orthorhombic EuRu2Ga10 in Cmcm, no. 63 was studied in PBE+U, where its net magnetization equals 0.00 Bohr magnetons per atom.
trigonal GaAl2P3 in P3m1, no. 156 (biaxially strained by -1.5% in the (11-20) plane) was studied in PBEsol, where its calculated band-gap energy equals 1.22 eV.
Within PBE, Cs2InSbBr6 in Fm-3m is found to have a calculated band-gap energy of 0.44 eV.
cubic MgHgF3 in Pm-3m, no. 221 was studied in LDA (remark: doubtful: it includes the strain energy of another functional's geometry), where its E_form equals -2.58 eV per atom.
trigonal Mg2ZnO3 in P-3m1, no. 164 (-1.2% [0001] uniaxial strain) was studied in r2SCAN, where its V/N equals 9.4 Å³/atom.
In2Bi in P6/mmm was studied in WC+SOC (remark: doubtful), where its density of states within about 0.2 eV of the Fermi energy equals 0.422 states/eV per atom.
tetragonal BaSrF4 in P4/mmm, no. 123 (biaxially strained by -1% in the (100) plane) was studied in PBEsol, where its calculated band-gap energy equals 6.33 eV.
rhombohedral AlGaO3 in R3c, no. 161 (biaxially strained by +2% in the (11-20) plane, cell otherwise fixed) was studied in PBE+D3, where its strain energy E_s equals 11.12 meV atom⁻¹ and its half-trace of the in-plane stress tensor (compression negative) equals 9.056 GPa.
rhombohedral ZrMoN2 in R-3m, no. 166 was studied in MACE-MPA-0 (machine-learned potential), where its E_form equals -0.90 eV per atom.
Within LDA, trigonal Sb2Ge2Se2S3 in P3m1, no. 156 is found to have a calculated direct gap E_g,dir of 0.183 eV.
Ba2AlPSe6 in P4/mmm was studied in PBE, where its density of states within about 0.2 eV of the Fermi energy equals 0.618 states/eV per atom.
Within SevenNet-0 (machine-learned potential), monoclinic Al4N3F3 in C2, no. 5 is found to have an E_form of -1.97 eV per atom.
rhombohedral Co4GeSi3 in R3, no. 146 was studied in PET-OMat-S (machine-learned potential), where its V/N equals 11.3 Å³/atom.
monoclinic SnGe3SSe3 in Pm, no. 6 (+3.6% [010] uniaxial strain) was studied in LDA, where its strain energy E_s equals 5.506 meV atom⁻¹ and its σ_uniaxial (tensile > 0) equals 2.296 GPa.
eulytite (Bi4Si3O12) (+0.8% [001] uniaxial strain) was studied in PBEsol, where its strain energy E_s equals 0.281 meV atom⁻¹ and its σ_uniaxial (tensile > 0) equals 1.057 GPa.
Within PBEsol, an isolated sheet of TaWTe4 is found to have a work function Φ of 4.95 eV.
Within PBE, Heusler TiNi2Al is found to have a V/N of 12.8 Å³/atom.
Within r2SCAN, D022 TaAl3 in I4/mmm, no. 139 is found to have a V/N of 15.6 Å³/atom. When it is measured, the volume is 15.75 Å³/atom (293 K, diffraction).
tetragonal In2PAs in P-4m2, no. 115 (+4.5% [001] uniaxial strain) was studied in PET-OMAD-S (machine-learned potential), where its strain energy E_s equals 8.502 meV atom⁻¹ and its σ_uniaxial (tensile > 0) equals 2.357 GPa.
Within LDA, monoclinic MnBiS3 in C2/m, no. 12 is found to have a conduction-band effective mass of 0.58 m_0.
Within HSE06@PBE, LuAl3O6 in R3 (on the lattice of GaAl3O6) is found to have a calculated direct gap E_g,dir of 8.015 eV.
Within LDA, W3MoSe8 in P-6m2 (+1% uniaxial strain along [11-20]) (remark: doubtful) is found to have a conduction-band effective mass of 0.55 m_0.
rhombohedral YSc2In2N5 in R-3m, no. 166 was studied in MACE-MPA-0+D3(BJ) (machine-learned potential), where its bulk modulus B_0 equals 176 GPa.
zinc-blende GaAs (uniaxial [111] strain of -4.5%, laterally clamped) was studied in bond-order (force field), where its strain energy E_s equals 20.74 meV atom⁻¹ and its σ_uniaxial (tensile > 0) equals -6.615 GPa.